{"compound": "antimony(III) sulfide", "space_group": "R-3m, No. 166", "system": "under biaxial strain of -1% in the (0001) plane", "method": "PBE+D3(BJ)", "remark": "doubtful", "lattice parameter c [Å]": 27.49, "out-of-plane strain normal to (0001) [%]": 1.195}
{"compound": "trilithium nitride", "space_group": "P6/mmm, No. 191", "system": "under biaxial strain of -3% in the (10-10) plane", "method": "DFT-PBEsol", "lattice parameter c [Å]": 3.734, "density [g/cc]": 1.401, "nearest-neighbor distance averaged over all atoms [Å]": 1.951, "minimum first-shell distance around N [Å]": 1.867, "longest N bond length in the first coordination shell [Å]": 2.120, "out-of-plane strain normal to (10-10) [%]": 1.023, "lab value": "unstrained Li3N (Li3N type, hP4, P6/mmm): a = 3.665, c = 3.89 Å; unstrained Li3N (hexagonal, P6/mmm): density 1.27 g/cm³ (298 K)"}
{"compound": "caustic soda", "space_group": "P2_1/m, No. 11", "method": "PBE+D3(BJ)", "remark": "doubtful", "lattice parameter c [Å]": 5.268}
{"compound": "SrHfCu10", "space_group": "P6/mmm", "system": "-0.75% biaxial strain in the (10-10) plane", "method": "DFT-PBEsol", "lattice parameter c [Å]": 7.998, "density [g/cc]": 8.878, "nearest-neighbor distance averaged over all atoms [Å]": 2.502, "minimum first-shell distance around Hf [Å]": 2.835, "longest Hf bond length in the first coordination shell [Å]": 3.158}
{"compound": "CuGaS2", "space_group": "P3m1", "system": "-1% biaxial strain in the (10-10) plane", "method": "DFT-PBE", "lattice parameter c [Å]": 6.166, "density [g/cc]": 4.255, "nearest-neighbor distance averaged over all atoms [Å]": 2.260, "minimum first-shell distance around S [Å]": 2.220, "longest S bond length in the first coordination shell [Å]": 2.427, "out-of-plane strain normal to (10-10) [%]": 0.909, "lab value": "unstrained CuGaS2 (chalcopyrite, I-42d): density 4.29 g/cm³"}
{"compound": "Sr2HfNbO6", "space_group": "I4/m, No. 87", "system": "under biaxial strain of -1.5% in the (100) plane", "method": "DFT (r2SCAN)", "lattice parameter c [Å]": 8.074, "density [g/cc]": 6.863, "nearest-neighbor distance averaged over all atoms [Å]": 2.138, "minimum first-shell distance around Hf [Å]": 2.037, "longest Hf bond length in the first coordination shell [Å]": 2.064, "out-of-plane strain normal to (100) [%]": 1.288}
{"compound": "HfSiC2", "space_group": "P6_3mc, No. 186", "method": "DFT (r2SCAN)", "remark": "doubtful", "lattice parameter c [Å]": 11.11}
{"compound": "Ba6In5N", "space_group": "R-3c, No. 167", "system": "under biaxial strain of -1.2% in the (11-20) plane", "method": "DFT-PBE", "lattice parameter c [Å]": 44.14, "density [g/cc]": 5.374, "nearest-neighbor distance averaged over all atoms [Å]": 2.905, "minimum first-shell distance around N [Å]": 2.765, "longest N bond length in the first coordination shell [Å]": 2.795, "out-of-plane strain normal to (11-20) [%]": 1.129, "lab value": "unstrained Ba6In5N (R-3c): a = 8.234, c = 44.12 Å (293 K, diffraction)"}
{"compound": "LaSb2As3", "space_group": "P-6m2, No. 187", "system": "under biaxial strain of -0.75% in the (10-10) plane", "method": "DFT (r2SCAN)", "lattice parameter c [Å]": 10.62, "density [g/cc]": 6.397, "nearest-neighbor distance averaged over all atoms [Å]": 2.933, "minimum first-shell distance around As [Å]": 2.893, "longest As bond length in the first coordination shell [Å]": 3.069, "out-of-plane strain normal to (10-10) [%]": 0.777}
{"compound": "HfWN2", "space_group": "P-3m1, No. 164", "system": "under biaxial strain of -0.5% in the (10-10) plane", "method": "DFT-PBEsol", "lattice parameter c [Å]": 5.806, "density [g/cc]": 15.25, "nearest-neighbor distance averaged over all atoms [Å]": 2.202, "minimum first-shell distance around W [Å]": 2.186, "longest W bond length in the first coordination shell [Å]": 2.187, "out-of-plane strain normal to (10-10) [%]": 0.402}
{"compound": "CaBe2Ge2-type ThNi2P2", "system": "under biaxial strain of +0.75% in the (100) plane", "method": "DFT (r2SCAN)", "lattice parameter c [Å]": 9.023, "density [g/cc]": 8.978, "nearest-neighbor distance averaged over all atoms [Å]": 2.449, "minimum first-shell distance around P [Å]": 2.273, "longest P bond length in the first coordination shell [Å]": 2.368, "out-of-plane strain normal to (100) [%]": -0.758, "lab value": "unstrained ThNi2P2 (P4/nmm): a = 4.085, c = 9.08 Å (Guinier X-ray powder diffraction)"}
{"compound": "Mg2Cu3Au", "space_group": "R-3m, No. 166", "method": "DFT (LDA)", "remark": "doubtful", "lattice parameter c [Å]": 12.81}
{"compound": "CaC2-type barium dioxide", "method": "DFT (r2SCAN)", "remark": "doubtful", "lattice parameter c [Å]": 6.858, "lab value": "c = 6.841 Å (CaC2 type)"}
{"compound": "WReSe4", "space_group": "P-6m2, No. 187", "system": "at p = 0.5 GPa", "method": "PBE+D3(BJ)", "remark": "doubtful", "lattice parameter c [Å]": 12.61}
{"compound": "calcium titanium oxide", "space_group": "P4mm, No. 99", "method": "DFT-PBE", "remark": "doubtful", "lattice parameter c [Å]": 4.481}
{"compound": "YSc2AlN4", "space_group": "I-4m2, No. 119", "system": "-0.75% [100] uniaxial strain", "method": "DFT-PBE", "lattice parameter c [Å]": 8.990, "density [g/cc]": 4.618, "nearest-neighbor distance averaged over all atoms [Å]": 2.189, "minimum first-shell distance around Y [Å]": 2.280, "longest Y bond length in the first coordination shell [Å]": 2.320, "mean lateral strain ε_lat [%]": 0.174}
{"compound": "CdZnSeTe", "space_group": "R3m, No. 160", "system": "under biaxial strain of -3.6% in the (10-10) plane", "method": "DFT-PBE", "lattice parameter c [Å]": 20.59, "density [g/cc]": 5.653, "nearest-neighbor distance averaged over all atoms [Å]": 2.541, "minimum first-shell distance around Se [Å]": 2.440, "longest Se bond length in the first coordination shell [Å]": 2.660, "out-of-plane strain normal to (10-10) [%]": 3.292}
{"compound": "LaYAl2O6", "space_group": "I-42m, No. 121", "system": "-1.2% [100] uniaxial strain", "method": "DFT-PBEsol", "lattice parameter c [Å]": 7.575, "density [g/cc]": 6.044, "nearest-neighbor distance averaged over all atoms [Å]": 1.991, "minimum first-shell distance around Al [Å]": 1.887, "longest Al bond length in the first coordination shell [Å]": 1.895, "mean lateral strain ε_lat [%]": 0.279}
{"compound": "InGaO3", "space_group": "R-3, No. 148", "system": "-3% [11-20] uniaxial strain", "method": "DFT-PBE", "lattice parameter c [Å]": 14.42, "density [g/cc]": 6.702, "nearest-neighbor distance averaged over all atoms [Å]": 1.997, "minimum first-shell distance around In [Å]": 2.115, "longest In bond length in the first coordination shell [Å]": 2.342, "mean lateral strain ε_lat [%]": 1.081}
{"compound": "WMo", "space_group": "R3, No. 146", "system": "under biaxial strain of -1.2% in the (10-10) plane", "method": "DFT (r2SCAN)", "lattice parameter c [Å]": 8.634, "density [g/cc]": 14.62, "nearest-neighbor distance averaged over all atoms [Å]": 2.581, "minimum first-shell distance around W [Å]": 2.508, "longest W bond length in the first coordination shell [Å]": 3.122, "out-of-plane strain normal to (10-10) [%]": 1.254}
{"compound": "Sr2HfRuO6", "space_group": "I4/m, No. 87", "system": "under biaxial strain of +1% in the (100) plane", "method": "DFT-PBE", "lattice parameter c [Å]": 8.213, "density [g/cc]": 6.880, "nearest-neighbor distance averaged over all atoms [Å]": 2.144, "minimum first-shell distance around Sr [Å]": 2.658, "longest Sr bond length in the first coordination shell [Å]": 3.107, "out-of-plane strain normal to (100) [%]": -0.828}
{"compound": "Zn2SnGeO6", "space_group": "R3, No. 146", "system": "under biaxial strain of -1.5% in the (10-10) plane", "method": "DFT-PBE", "lattice parameter c [Å]": 13.54, "density [g/cc]": 6.559, "nearest-neighbor distance averaged over all atoms [Å]": 1.951, "minimum first-shell distance around O [Å]": 1.893, "longest O bond length in the first coordination shell [Å]": 2.331, "out-of-plane strain normal to (10-10) [%]": 1.235}
{"compound": "Zn4GeSiO8", "space_group": "I-4", "system": "+2% uniaxial strain along [110]", "method": "DFT-PBE", "lattice parameter c [Å]": 6.548, "density [g/cc]": 4.752, "nearest-neighbor distance averaged over all atoms [Å]": 1.795, "minimum first-shell distance around Ge [Å]": 1.778, "longest Ge bond length in the first coordination shell [Å]": 1.780, "mean lateral strain ε_lat [%]": -0.693}
{"compound": "Hf5Al2C3", "space_group": "R-3m, No. 166", "system": "-2.4% [11-20] uniaxial strain", "method": "DFT-PBE", "lattice parameter c [Å]": 51.36, "density [g/cc]": 10.41, "nearest-neighbor distance averaged over all atoms [Å]": 2.395, "minimum first-shell distance around Hf [Å]": 2.213, "longest Hf bond length in the first coordination shell [Å]": 2.357, "mean lateral strain ε_lat [%]": 0.466}
{"compound": "Mn2AgAl", "space_group": "P4/mmm", "system": "spins alternating (001) planes", "method": "DFT (LDA)", "remark": "doubtful", "lattice parameter c [Å]": 7.148}
{"compound": "TaNbCN", "space_group": "R3m", "system": "+3% biaxial strain in the (11-20) plane", "method": "DFT (LDA)", "lattice parameter c [Å]": 15.75, "density [g/cc]": 11.19, "nearest-neighbor distance averaged over all atoms [Å]": 2.182, "minimum first-shell distance around Ta [Å]": 2.159, "longest Ta bond length in the first coordination shell [Å]": 2.308, "out-of-plane strain normal to (11-20) [%]": -1.845}
{"compound": "gamma-Nb4N3", "space_group": "I4/mmm, No. 139", "system": "under biaxial strain of +3% in the (100) plane", "method": "DFT-PBEsol", "lattice parameter c [Å]": 8.843, "density [g/cc]": 8.006, "nearest-neighbor distance averaged over all atoms [Å]": 2.166, "minimum first-shell distance around Nb [Å]": 2.159, "longest Nb bond length in the first coordination shell [Å]": 2.247, "out-of-plane strain normal to (100) [%]": -1.015, "lab value": "unstrained Nb4N3 (γ, I4/mmm): a = 4.386, c = 8.683 Å; unstrained NbN0.75 (alloy, tetragonal, I4/mmm): density 8.32 g/cm³ (300 K, 42.9 at.% N)"}
{"compound": "Mg2Ge2N3Cl3", "space_group": "R3, No. 146", "system": "under biaxial strain of +1.2% in the (10-10) plane", "method": "DFT-PBEsol", "lattice parameter c [Å]": 17.48, "density [g/cc]": 3.689, "nearest-neighbor distance averaged over all atoms [Å]": 2.109, "minimum first-shell distance around Mg [Å]": 2.117, "longest Mg bond length in the first coordination shell [Å]": 2.611, "out-of-plane strain normal to (10-10) [%]": -0.594}
{"compound": "Cd4HgSe5", "space_group": "I-4m2, No. 119", "system": "under biaxial strain of +2% in the (100) plane", "method": "DFT (r2SCAN)", "lattice parameter c [Å]": 31.25, "density [g/cc]": 5.851, "nearest-neighbor distance averaged over all atoms [Å]": 2.675, "minimum first-shell distance around Cd [Å]": 2.669, "longest Cd bond length in the first coordination shell [Å]": 2.685, "out-of-plane strain normal to (100) [%]": -1.940}
{"compound": "Zn4SSe2Te", "space_group": "I-4, No. 82", "system": "+0.75% [100] uniaxial strain", "method": "DFT-PBE", "lattice parameter c [Å]": 11.50, "density [g/cc]": 4.982, "nearest-neighbor distance averaged over all atoms [Å]": 2.450, "minimum first-shell distance around Te [Å]": 2.627, "longest Te bond length in the first coordination shell [Å]": 2.628, "mean lateral strain ε_lat [%]": -0.268}
{"compound": "K2ZrWO6", "space_group": "P4/mmm, No. 123", "system": "under biaxial strain of -2.4% in the (100) plane", "method": "DFT-PBEsol", "lattice parameter c [Å]": 7.956, "density [g/cc]": 5.893, "nearest-neighbor distance averaged over all atoms [Å]": 2.097, "minimum first-shell distance around O [Å]": 1.846, "longest O bond length in the first coordination shell [Å]": 2.027, "out-of-plane strain normal to (100) [%]": 0.849}
{"compound": "Cu2InGaO4", "space_group": "P-3m1, No. 164", "system": "under biaxial strain of +1% in the (10-10) plane", "method": "DFT-PBE", "lattice parameter c [Å]": 11.79, "density [g/cc]": 6.003, "nearest-neighbor distance averaged over all atoms [Å]": 1.936, "minimum first-shell distance around O [Å]": 1.875, "longest O bond length in the first coordination shell [Å]": 2.097, "out-of-plane strain normal to (10-10) [%]": -0.984}